Computed values

As measured, PtTe2 (1T, P-3m1) has a work function of 4.65 eV (single crystal, (001) face, ultraviolet photoelectron spectroscopy).
Q: What does rev-vdW-DF2 give for a sheet of PtTe2 (P63mc) (3 layers) (remark: doubtful)?
A: The workfunction is 4.30 eV.

Task: estimate the DFT (PBEsol) result for Ta2Co3Au2(0001) (R-3m, #166) (film thickness 6.6 Å).
Answer: workfunction 4.92 eV